Calculations on Cd4SnS3Te2 (space group I4mm) with PBE yield an average volume per atom of 25.2 A^3/atom. With PBEsol+D3, we obtain for orthorhombic MgZn2O3 (space group Cmc21, no. 36) (Cmc21 order with 33% unlike pairs) (remark: doubtful: it includes the strain energy of another functional's geometry) a formation enthalpy of -1.87 eV/atom. Calculations on trigonal Al6PAs5 (space group P3m1, no. 156) with MACE-MPA-0 (machine-learned potential) yield a formation enthalpy of -0.50 eV/atom. Calculations on orthorhombic HfV2O6 (space group C222, no. 21) (spins alternating (110) planes) with rSCAN yield a total magnetic moment per atom of 0.00 μB/atom. With MACE-MPA-0 (machine-learned potential), we obtain for orthorhombic ordered Hf0.25Zr0.25Ti0.5O2 (space group Pmmm, no. 47) an average volume per atom of 11.9 A^3/atom. Calculations on monoclinic CsP2BiSe6 (space group P21, no. 4) with PBE+D4 yield a directional harmonic mean hole mass ⟨1/mh*⟩⁻¹ of 1.628 m₀. Calculations on ZB gallium(III) arsenide with GFN1-xTB (tight binding) yield an average volume per atom of 24.1 A^3/atom. Experimentally, GaAs (F-43m) has a volume of 22.59 Å³/atom (diffraction). With LDA, we obtain for rock-salt AgCl (space group Fm-3m) (-1% biaxial strain in the (001) plane) (remark: without LO-TO splitting) an ω_max(Γ) of 145 cm-1. In experiments on unstrained AgCl (Fm-3m), the highest zone-centre phonon is 105 cm⁻¹ (290 K, far-infrared reflection). Calculations on Hf3ZrO8 (space group Amm2) (+1.5% biaxial strain in the (001) plane) with HSE06@PBE yield a computed energy band gap of 6.11 eV. Calculations on monoclinic MgSn3O4 (space group Pm, no. 6) with HSE06@PBE yield a computed energy band gap of 1.55 eV. With r2SCAN, we obtain for tetragonal calcium hydride (space group P42/mnm, no. 136) an average volume per atom of 15.7 A^3/atom. In the lab, CaH2 (Pnma) shows a volume of 12.25 Å³/atom (150 K, diffraction). With r2SCAN, we obtain for hexagonal AgB (space group P63/mmc, no. 194) a D_calc of 7.635 g/cm³, a ⟨dNN⟩ of 2.044 Å, an a-axis length of 4.341 Å, a unit-cell parameter c of 3.163 Å and a mean Ag-site bond distance (CN = 3) of 2.506 Å. With r2SCAN, we obtain for monoclinic InGa2As3 (space group Pm, no. 6) (Pm order with 44% unlike pairs) a D_calc of 5.403 g/cm³, a ⟨dNN⟩ of 2.477 Å, an a-axis length of 7.126 Å, a b lattice parameter of 4.108 Å, a unit-cell parameter c of 10.06 Å and a conventional-cell β of 90.02 deg. With LDA, we obtain for rhombohedral PbCdSeTe (space group R3m, no. 160) (-0.8% uniaxial strain along [0001]) a strain-induced change in total energy of 0.253 meV/atom and a tension-positive uniaxial stress of -0.385 GPa. With PBEsol, we obtain for monoclinic K2MgHfO4 (space group C2/m, no. 12) (-1% uniaxial strain along [001]) an average volume per atom of 13.3 A^3/atom. With SevenNet-0 (machine-learned potential), we obtain for orthorhombic BaSnTi2O6 (space group Amm2, no. 38) a wavenumber of the lowest-lying optical phonon at the Brillouin zone centre (negative if imaginary) of -43.55 cm-1. With PET-OMAD-S (machine-learned potential), we obtain for ZnIn2Se4 (space group I-4) (+2% biaxial strain in the (001) plane) a strain-induced change in total energy of 2.935 meV/atom and an average in-plane stress (tensile positive) of 0.867 GPa. Calculations on rhombohedral strontium stannate (space group R-3, no. 148) (-2% uniaxial strain along [0001]) with PBEsol yield a strain-induced change in total energy of 2.369 meV/atom and a tension-positive uniaxial stress of -2.401 GPa. With LDA, we obtain for MgCdZn2O4 (space group Pm) (+1% uniaxial strain along [001]) an a-axis length of 5.270 Å, a b lattice parameter of 3.260 Å, a unit-cell parameter c of 11.60 Å, a D_calc of 5.523 g/cm³, a ⟨dNN⟩ of 1.972 Å and a shortest bond length from Cd to its first coordination sphere of 2.137 Å. With PET-OMat-S (machine-learned potential), we obtain for simple cubic germanium an average volume per atom of 19.7 A^3/atom. Experimentally, Ge (Fd-3m) has a volume of 22.64 Å³/atom (298 K, diffraction). Calculations on rhombohedral Mn3FeGe4 (space group R3, no. 146) (at 2 GPa) with LAK yield a total magnetic moment per atom of 1.18 μB/atom. Calculations on monoclinic ordered Hf0.5Zr0.25Ti0.25O2 (space group P2, no. 3) (-0.8% uniaxial strain along [001]) with PBEsol (remark: doubtful) yield a directional harmonic mean hole mass ⟨1/mh*⟩⁻¹ of 2.690 m₀. With PBEsol, we obtain for HfTiO4 (space group Pmn21) (+2.25% biaxial strain in the (001) plane, other dimensions held) (remark: doubtful) a strain-induced change in total energy of 15.10 meV/atom. With PBEsol, we obtain for mullite-type Bi2Al4O9 an average volume per atom of 11.9 A^3/atom. Experimentally, it has a volume of 11.87 Å³/atom (diffraction).